At the DFT-r2SCAN level, CrS (space group P63/mmc) shows a formation energy of -0.9 eV per atom. Experimentally, CrS (monoclinic, C2/c) has a formation enthalpy of -155.65 kJ/mol (298 K).
At the DFT-PBE level, BrOV (space group R3̄, No. 148) shows a volume of 20 Å³ per atom. Experimentally, BrOV (Pmmn) has a volume of 17.92 Å³/atom (diffraction).
At the DFT-PBE level, Br₃RbV (space group P6₃/mmc, No. 194) shows a largest atomic moment of 2.38 μB, a magnetisation of 0.00 T and a lead of parallel spins over the best other order of -155 meV per magnetic atom. Experiment gives it an ordered moment of 1.5 μB (hexagonal, for V, extrapolated to 0 K).
According to DFT-HSE06, BrLuO₄Y₂ (space group P4/mmm, No. 123) has a magnetic moment of 0.0 μB per atom.